Experiment gives OSr (Fm-3m) a band gap of 5.8 eV. When rock-salt OSr [Fm-3m] is calculated with evGW0, the calculated band gap is 5.75 eV.
When B3NbRu [Cmcm] is calculated with PBEsol, the calculated band gap is 0.00 eV.
We ran PBEsol on Al3Li12Sn2Zn3 [Imm2] and found that its calculated band gap is 0.00 eV.
When Mg2TlZr [P4/mmm] is calculated with r²SCAN, the calculated band gap is 0.00 eV.
We ran DD-r2SCANH with spin-orbit coupling on Au2CsPS4 [I222] and found that its calculated band gap is 3.13 eV.
Experiment gives S2Ti (P-3m1) a band gap of 0.3 eV (give or take 0.1, an indirect gap, at an unstated temperature, by angle-resolved photoemission, on a nearly stoichiometric sample). We ran HSE06 on S2Ti [R-3m] and found that its calculated band gap is 0.65 eV.
We ran PBEsol on AuC58Cs7 [P2/m] and found that its calculated band gap is 0.00 eV.
We ran r²SCAN on Ga2Li4O9Si2 [P1] and found that its calculated band gap is 4.71 eV.
We ran r2SCAN+rVV10 on scheelite-type CaO4Se and found that its calculated band gap is 4.46 eV.
We ran HSE06 on Cl5CsLi3Na [Pmc21] and found that its calculated band gap is 6.49 eV.
When NaOCN [R3m] is calculated with GW (G₀W₀@r2SCAN), the calculated band gap is 8.26 eV.
When K2BeSe2 [Ibam] is calculated with r2SCAN+rVV10, the calculated band gap is 3.31 eV.